First-principles data

Calculations on GdNi [Cmcm, no. 63] with vdW-DF-cx yield an E_f of -0.42 eV atom⁻¹. Experimentally, it has a formation enthalpy of -60 kJ/mol (298 K, high temperature calorimetry).
Calculations on GdVO4 [I41/amd, no. 141] with DFT-PBEsol yield an E_f of -3.06 eV atom⁻¹.
Calculations on FeTe2O5Br [P21/c, no. 14] with r2SCAN+rVV10 yield an E_f of -1.19 eV atom⁻¹.
With MS2, we obtain for K2CuIn3Se6 [C2/c, no. 15] an E_f of -0.75 eV atom⁻¹.
Calculations on Ce2O3 [P-3m1, no. 164] with DFT-PBE yield an E_f of -3.27 eV atom⁻¹. Measurements on it find a formation enthalpy of -1820 kJ/mol (La2O3 type, 298 K).
Calculations on B1 CaSe with vdW-DF3-opt2 yield an E_f of -2.11 eV atom⁻¹. Measurements on it find a formation enthalpy of -364 kJ/mol (cubic).
With PBE0, we obtain for C14 ZrAl2 [P63/mmc, no. 194] an E_f of -0.64 eV atom⁻¹. Experiment gives ZrAl2 (P63/mmc) a formation enthalpy of -168.9 kJ/mol (C14 Laves, MgZn2 type (hP12), 298 K, solution calorimetry in liquid Al).
Calculations on L10 MnPt with rev-vdW-DF2 yield an E_f of -0.46 eV atom⁻¹.